First-principles data

[DFT (PBE)] monoclinic AuBiCuSn (space group P2/m), uniaxial [010] strain of -0.8%: density of states within about 0.2 eV of the Fermi energy = 0.407 states/eV per atom, E_strain = 0.301 meV atom⁻¹
[DFT (PBEsol)] monoclinic ordered Cd₀.₇₅Zn₀.₂₅Te (space group Cm), +3% biaxial (001) strain at constant perpendicular cell length: CBM effective mass = 0.05 mₑ
[TPSS] trigonal CHfN₅Nb₅ (space group P3m1): theoretical band gap Eg = 0.00 eV
[DFT (PBE)] rock-salt NaF (space group Fm-3m), -2% biaxial strain in the (111) plane (remark: without LO-TO splitting): ω_max(Γ) = 248 1/cm [measured: unstrained NaF (Fm-3m): highest zone-centre phonon 250.5 cm⁻¹]
[SevenNet-l3i5 (machine-learned potential)] rhombohedral Co₂Ni₂Pt (space group R3m) (remark: without LO-TO splitting): ω_max(Γ) = 373 1/cm
[DFT (PBE)] rhombohedral Co₃RuSi₄ (space group R3), +3% biaxial (0001) strain at constant perpendicular cell length: density of states within about 0.2 eV of the Fermi energy = 0.607 states/eV per atom, spin polarization P close to the Fermi level = -57.12 %, maximum site-projected spin moment = 0.311 μB, average in-plane stress (tensile positive) = 12.11 GPa
[HSE03] monoclinic ordered W₀.₅Mo₀.₅Si₂ (space group P2): theoretical min. direct gap = 0.900 eV
[optB88-vdW] tetragonal MoNbO₅ (space group I4mm), under 5 GPa: average volume per atom = 17.9 Å³ per atom
[PET-MAD-S 1.6 (machine-learned potential)] monoclinic Al₂GaIn₂N₅ (space group Cm) (remark: without LO-TO splitting): ω_max(Γ) = 747 1/cm
[optB88-vdW] orthorhombic Mo₃ReS₈ (space group Pmm2), uniaxial [100] strain of +3% (remark: doubtful): density of states within about 0.4 eV of the Fermi energy = 0.271 states/eV per atom
[PBE0] monoclinic BiLiO₆TiZr (space group Cm): theoretical band gap Eg = 5.14 eV
[DFT (PBEsol)] Br₄LaNd, freestanding sheet: work function = 3.84 eV